Within HSE06, CdZnSn2As4 [I-4] is found to have a calculated Eg (direct) of 0.51 eV.

Within r²SCAN, tetragonal Sr3Ga2O6 [I4/mmm, #139] is found to have a calculated Eg (direct) of 2.54 eV.

Within r2SCANh, orthorhombic AlTaO4 (aluminum tantalate) [Pbcn, #60] is found to have a calculated Eg (direct) of 4.86 eV, a calculated Eg^SOC of 4.78 eV, a mass per unit volume of 7.57 g/cm^3 and a signed distance to the hull of all other phases (positive above) of -28 meV/atom. Measurements on it find a density of 7.47 g/cm³ (alumotantite).

Within HSE06, Mg3Nb6O11 [P-3m1] is found to have a calculated Eg (direct) of 1.69 eV and a calculated Eg^SOC of 1.20 eV.

monoclinic In2Se5 [C2/c, #15] was studied in HSE06+D3, where its calculated Eg (direct) equals 1.90 eV, its calculated Eg^SOC equals 1.87 eV, its mass per unit volume equals 5.68 g/cm^3 and its signed distance to the hull of all other phases (positive above) equals 16 meV/atom.

olivine-type Mn2SiS4 [Pnma, #62] was studied in HSEsol, where its calculated Eg (direct) equals 2.39 eV, its mass per unit volume equals 3.25 g/cm^3 and its signed distance to the hull of all other phases (positive above) equals -26 meV/atom. When Mn2SiS4 (phase not stated) is measured, the density is 3.11 g/cm³ (orthorhombic).

orthorhombic CsEr2Ag3Te5 [Cmcm, #63] was studied in HSEsol (remark: 4f levels left out), where its calculated Eg (direct) equals 1.68 eV and its calculated Eg^SOC equals 1.39 eV.

AgAlO2 [Pna21] was studied in HSE06, where its calculated Eg (direct) equals 2.60 eV, its calculated Eg^SOC equals 2.34 eV, its mass per unit volume equals 5.39 g/cm^3 and its signed distance to the hull of all other phases (positive above) equals 43 meV/atom. As measured, it has an optical gap of 2.95 eV (at an unstated temperature, on a powder).

NaInSi2O6 pyroxene was studied in HSE06, where its calculated Eg (direct) equals 5.81 eV.

Within HSE06, rhombohedral MgZnTeS [R3m, #160] is found to have a calculated Eg (direct) of 2.42 eV and a calculated Eg^SOC of 2.12 eV.

Within HSE06, Cu2HgSnTe3S [Cm] is found to have a calculated Eg (direct) of 0.43 eV.

Within HSE06, alpha-LiAlO2 [R-3m] is found to have a calculated Eg (direct) of 8.53 eV.

Within HSE06, monoclinic Gd3SbO3 [C2/m, #12] is found to have a calculated Eg (direct) of 1.21 eV.

Within r²SCAN, Cd2SnSiN4 [Pmn21] is found to have a calculated Eg (direct) of 0.52 eV.

Within HSE06, monoclinic LiVF5 [C2/c, #15] is found to have a calculated Eg (direct) of 3.19 eV.

Within r2SCAN+U, monoclinic Ca2NiTeO6 [P21/c, #14] is found to have a calculated Eg (direct) of 3.28 eV.

Within HSE06, rhombohedral MgHfO3 (magnesium hafnate) [R3c, #161] is found to have a calculated Eg (direct) of 6.93 eV, a calculated Eg^SOC of 6.89 eV, a mass per unit volume of 7.32 g/cm^3 and a signed distance to the hull of all other phases (positive above) of 29 meV/atom.

Within HSE06, trigonal ZrTeS [P3m1, #156] is found to have a calculated Eg (direct) of 0.85 eV.

monoclinic InAl2P3 [Cc, #9] was studied in r2SCAN+rVV10, where its calculated Eg (direct) equals 2.09 eV.

Y3ScO6 [Ia-3] was studied in HSE06, where its calculated Eg (direct) equals 5.37 eV.

Within HSE06+D3, chalcopyrite copper aluminum disulfide is found to have a calculated Eg (direct) of 3.13 eV, a mass per unit volume of 3.58 g/cm^3 and a signed distance to the hull of all other phases (positive above) of -50 meV/atom. As measured, it has a band gap of 3.5 eV (chalcopyrite) and a density of 3.47 g/cm³ (chalcopyrite).

ZnMn2O4 [I41/amd] was studied in HSE06, where its calculated Eg (direct) equals 3.09 eV. In the lab, it shows a band gap of 1.7 eV (spinel, p-type).

tetragonal SrMn2As2 [I4/mmm, #139] was studied in HSE06, where its calculated Eg (direct) equals 1.38 eV.

orthorhombic Na2Ge2S5 [Cmcm, #63] was studied in HSE06, where its calculated Eg (direct) equals 3.73 eV.